When orthorhombic AuAlS2 (gold aluminum sulfide) in Ibam, No. 72 is calculated with PET-OMat-S+D3(BJ) (machine-learned potential), the energy of formation is -0.75 eV per atom.

When monoclinic Cs4RhO4 (cesium rhodium oxide) in C2/m, No. 12 is calculated with DFT (LDA) (remark: doubtful: it includes the strain energy of another functional's geometry), the energy of formation is -1.36 eV per atom.

We ran DFT (PBEsol) on rhombohedral InSbO3 in R3m, No. 160 and found that its energy of formation is -1.41 eV per atom.

When orthorhombic ordered ScSe0.8S0.2 in Immm, No. 71 is calculated with PET-MAD-S 1.6 (machine-learned potential), the energy of formation is -1.88 eV per atom.

We ran rVV10 on a sheet of TiSn4Se10 in C2/m (1 layer) and found that its energy of formation is -0.32 eV per atom.

We ran hybrid DFT (HSE06) on ZrCoCu2 in I4/mmm (remark: doubtful: it includes the strain energy of another functional's geometry) and found that its energy of formation is 0.02 eV per atom.

When monoclinic Y2Zr2N3 (yttrium zirconium nitride) in C2/m, No. 12 is calculated with DFT (LDA) (remark: doubtful: it includes the strain energy of another functional's geometry), the energy of formation is -1.91 eV per atom.

When Ta3TiV6W2 in R3m is calculated with DFT (PBEsol), the energy of formation is -0.10 eV per atom.

When an ultrathin sheet of triclinic AlIn2Se3 (aluminum indium selenide) in P1, No. 1 (1-layer slab) is calculated with MACE-MPA-0+D3(BJ) (machine-learned potential), the energy of formation is -0.51 eV per atom.

We ran SCAN+rVV10 on monoclinic Fe-Co-Ni-Pd compound Fe5Co3NiPd in Cm, No. 8 (remark: doubtful: it includes the strain energy of another functional's geometry) and found that its energy of formation is -0.14 eV per atom.

We ran DFT (r2SCAN) on SrMg4O5 in C2/m and found that its energy of formation is -2.88 eV per atom.

When a sheet of TeAsCl in P63mc (1 layer) is calculated with r2SCAN+rVV10 (remark: doubtful: it includes the strain energy of another functional's geometry), the energy of formation is -0.30 eV per atom.

We ran AM05 on hexagonal GeO2 (remark: doubtful: it includes the strain energy of another functional's geometry) and found that its energy of formation is -1.42 eV per atom. Experimentally, it has a formation enthalpy of -131.7 kcal/mol (quartz type).

When orthorhombic Cu2HgSiS2Se2 in Fmm2, No. 42 is calculated with DFT (PBEsol), the energy of formation is -0.36 eV per atom.

When tetragonal Pd7SnGe2 (palladium tin germanide) in I4/mmm, No. 139 is calculated with DFT (r2SCAN), the energy of formation is -0.50 eV per atom.

When tetragonal CaPb4Te4Se in I4/m, No. 87 is calculated with PET-OMat-S (machine-learned potential), the energy of formation is -0.69 eV per atom.

We ran DFT (LDA) on monoclinic Mg3CoF8 (magnesium cobalt fluoride) in C2/m, No. 12 (remark: doubtful: it includes the strain energy of another functional's geometry) and found that its energy of formation is -3.24 eV per atom.

When a sheet of NaTaOCl4 in C2/m (1 layer) is calculated with MACE-MPA-0+D3(BJ) (machine-learned potential), the energy of formation is -1.91 eV per atom.

We ran DFT (LDA) on hexagonal TiO2 (titanium oxide) in P63/mmc, No. 194 (remark: doubtful: it includes the strain energy of another functional's geometry) and found that its energy of formation is -3.25 eV per atom. Experiment gives TiO2 (P42/mnm) a formation enthalpy of -943.9 kJ/mol, or -3.261 eV/atom (298 K, CODATA review of thermochemical data).

We ran DFT (LDA) on Cs2KRhCl6 in Fm-3m (remark: doubtful: it includes the strain energy of another functional's geometry) and found that its energy of formation is -1.66 eV per atom.

When orthorhombic CaNbO3 is calculated with mBEEF (remark: doubtful: it includes the strain energy of another functional's geometry), the energy of formation is -3.04 eV per atom.

We ran DFT (PBEsol) on Mg2Zn3Al2 in C2/m and found that its energy of formation is 0.00 eV per atom.

When hexagonal Hf3Ti2Sb3 (hafnium titanium antimonide) in P63/mcm, No. 193 is calculated with DFT (r2SCAN), the energy of formation is -0.57 eV per atom.

When RhCo2Pt in I-4m2 is calculated with DFT (PBEsol), the energy of formation is 0.01 eV per atom.

When tetragonal Mg-Pt-Au compound Mg3PtAu2 in P4/mmm, No. 123 is calculated with r2SCAN+SOC (remark: doubtful: it includes the strain energy of another functional's geometry), the energy of formation is -0.69 eV per atom.

We ran hybrid DFT (HSE06) on ScRhCu2 in I4/mmm (remark: doubtful: it includes the strain energy of another functional's geometry) and found that its energy of formation is -0.54 eV per atom.

When monoclinic ordered HgS0.75Te0.125Se0.125 in Cm, No. 8 is calculated with PET-MAD-S 1.6 (machine-learned potential), the energy of formation is -0.21 eV per atom.

When WCrB in Immm is calculated with DFT (r2SCAN), the energy of formation is -0.23 eV per atom.

When orthorhombic LaO2 (lanthanum oxide) in Amm2, No. 38 is calculated with DFT (PBEsol), the energy of formation is -2.90 eV per atom.

When orthorhombic ordered Mg0.5Hg0.5Se in Pmn21, No. 31 is calculated with DFT (r2SCAN), the energy of formation is -0.84 eV per atom.

We ran rev-vdW-DF2 on Bi2In2STe5 in P2/m and found that its energy of formation is -0.24 eV per atom.

We ran rev-vdW-DF2 on ScHfZrAl3 in Imm2 (remark: doubtful: it includes the strain energy of another functional's geometry) and found that its energy of formation is -0.45 eV per atom.